r²SCAN gives AlGaO$_2$ (space group R-3m, No. 166) a MFP below which phonons contribute 50% of κ$_{lat}$ at 300 K (r²SCAN, BTE) of 40.1 nm and a 4ph scattering rate Γ$_{4ph}$ normalised by the total rate for heat-carrying modes at 300 K (BTE with r2SCAN force constants) of 14.5 %.
r²SCAN predicts that InTi$_3$C$_4$ (space group Pm-3m, No. 221) has a V/N of 11.0 Å3/atom.
r²SCAN+rVV10 gives a (01-12)-oriented surface of Tl$_3$AsS$_3$ (space group R3m, No. 160) a specific surface energy of 0.30 J m⁻².
In experiments on GeCl4 (P21/c), the volume is 29.76 Å³/atom (193 K, diffraction). r²SCAN+rVV10 gives tetrachlorogermane (space group P2$_1$/c, No. 14) a V/N of 28.1 Å3/atom.